DFT results

Calculations on the Sr_Ba defect in Ba4Sb3 (space group #220) (site fraction 1/16) with LDA yield a N(E) within ~0.4 eV of EF of 0.960 states/eV per atom.
With r2SCAN, we obtain for the (001) surface of RuGeSi (space group P4/nmm) (10.7 Å film) a mean nearest-neighbor separation of 2.489 angstrom, a vertical distance between the film's topmost and bottommost nuclei of 9.113 angstrom and a minimum nearest-neighbour distance of 2.402 angstrom.
Calculations on monazite-type LaAsO4 (space group #14) with r2SCAN+D3(BJ)-ATM yield a theoretical largest eigenvalue gap in the neighborhood of the Fermi level of 5.207 eV and a theoretical energy of the lowest unoccupied state relative to the highest occupied state of 5.207 eV.
With HSE06, we obtain for Tl2CO3 (001) (space group #12) (film 12.8 angstroms in thickness) a theoretical band gap Eg of 4.22 eV.
With r2SCAN+SOC, we obtain for the S_Cl defect (site 2 of 2) in Na2AgPbCl6 (space group #146) (site fraction 1/24) a N(E) within ~0.4 eV of EF of 0.273 states/eV per atom.
With TASK, we obtain for the (100) surface of La5Se4S (space group I4/mmm) (4.2 Å film) a N(E) within ~0.2 eV of EF of 1.048 states/eV per atom.
With PBEsol, we obtain for La3Pt2Ge4 (space group #12) a N(E) within ~0.2 eV of EF of 0.505 states/eV per atom.
Calculations on the As_Te defect in ordered In0.5Ga0.5S0.5Te0.5 (space group #187) (site fraction 1/8) with PBE0 yield a theoretical energy of the lowest unoccupied state relative to the highest occupied state of 0.000 eV.
With r2SCAN+rVV10, we obtain for the (110) surface of V2Cr2GaSe8 (space group Imm2) (10.1 Å film) (remark: doubtful: it includes the strain energy of another functional's geometry) a γ_surf of 0.43 J/m².
Calculations on the P_Se defect (next to 3 Cu and 1 Ti) in TiCu6GeSe8 (space group #119) (site fraction 1/16) with r2SCAN yield a substitution energy of 1.27 eV.
Calculations on Ta2Fe3Co (10-10) (space group #194) (film 8.1 angstroms in thickness) with r2SCAN yield a γ_surf of 2.79 J/m².
With MACE-MPA-0 (machine-learned potential), we obtain for a neutral Tl vacancy in SmTl (space group Pm-3m) (32-atom cell, Sm-rich) a formation energy of 0.64 eV.
Calculations on Sc2FeIn (110) (space group #123) (film 6.7 angstroms in thickness) with PBEsol yield a theoretical band gap Eg of 0.00 eV.
With PBEsol, we obtain for ordered Si1.5Ge0.5C (100) (space group #31) (film 6.2 angstroms in thickness) a γ_surf of 1.78 J/m².
With r2SCAN, we obtain for Zr2RuPt3Si4 (space group #115) a lattice parameter a of 3.913 angstrom and a lattice constant c of 10.44 angstrom.
Calculations on a (100)-oriented slab of LaZn2GaAl (approximately 10 Å in thickness, {100}-oriented in the parent tetragonal frame, indium in place of the outermost aluminum) with PBEsol yield a vacuum work function of 4.01 eV.
With HSE12s, we obtain for the (11-20) surface of CdAlSbSe (space group R3m) (19.5 Å film) an E_vac − E_CBM of 3.87 eV.
Calculations on Ge3Si8C (space group #156) with r2SCAN yield a lattice parameter a of 3.780 angstrom and a lattice constant c of 18.58 angstrom.
Calculations on the Ag_Al defect in AlB2 (space group #191) (site fraction 1/24) with MACE-MPA-0 (machine-learned potential) yield a substitution energy of 2.16 eV.
Calculations on the Au_Cu defect in HfCu2 (space group #191) (site fraction 1/24) with PBEsol yield a substitution energy of -0.56 eV.
Calculations on BaHfAsPO8 (space group Cm) with LAK (remark: doubtful: it includes the strain energy of another functional's geometry) yield a mixing energy relative to BaHfP2O8 and BaHfAs2O8 in the C2/m structure of 4.739 meV per atom.
With mBEEF, we obtain for a (010)-oriented slab of Co5NiGa6 (parent-cubic {110} orientation, thickness of about 12 Å, with replacement of the outermost cobalt by ruthenium) a theoretical band gap Eg of 0.00 eV.
With HSE06, we obtain for Ti4TaAl5 (space group #10) a N(E) within ~0.2 eV of EF of 0.506 states/eV per atom.
Calculations on the (100) surface of YFeF6 (space group C2/m) (5.2 Å film) with PBEsol+DMFT yield a largest long-lived d-shell local moment in the paramagnetic state of 4.802 μB and an instantaneous d-shell moment (maximum over sites) of 4.820 μB.
Calculations on SrSeO4 (space group #88) with GW (G₀W₀@r2SCAN) yield a theoretical lowest direct band-gap energy E_dir of 7.120 eV.
With r2SCAN, we obtain for La2Sc2Bi2P (100) (space group #139) (film 4.8 angstroms in thickness) a mean nearest-neighbor separation of 2.798 angstrom, a vertical distance between the film's topmost and bottommost nuclei of 3.394 angstrom and a minimum nearest-neighbour distance of 2.532 angstrom.
With RS-DDH+SOC, we obtain for a neutral Te vacancy (site 3 of 3) in Pb8Se3Te5 (space group Pmm2) (32-atom cell) a theoretical energy of the lowest unoccupied state relative to the highest occupied state of 0.086 eV.
Calculations on the Sn_In defect (site 2 of 2) in Y9In3N2 (space group #164) (site fraction 1/6) with r2SCAN yield a N(E) within ~0.4 eV of EF of 0.721 states/eV per atom.
Calculations on β-YF3-type GdF3 (100) (film 9.8 angstroms in thickness) with r2SCAN yield an E_vac − E_CBM of 2.26 eV.
With vdW-DF2, we obtain for V2CrMn (space group #123) a N(E) within ~0.4 eV of EF of 0.658 states/eV per atom.
With PBEsol, we obtain for the Pb_Na defect (site 1 of 2) in Na2AcYSe4 (space group #10) (site fraction 1/8) a substitution energy of 2.14 eV.
Calculations on B2 FeAl with HSE06 yield a N(E) within ~0.4 eV of EF of 0.752 states/eV per atom, an electron spin polarization in an energy window around EF of -83.28 % and a largest local spin magnetic moment μ_spin of 0.984 μB. Experiment gives it an ordered moment of 0 μB (for Fe).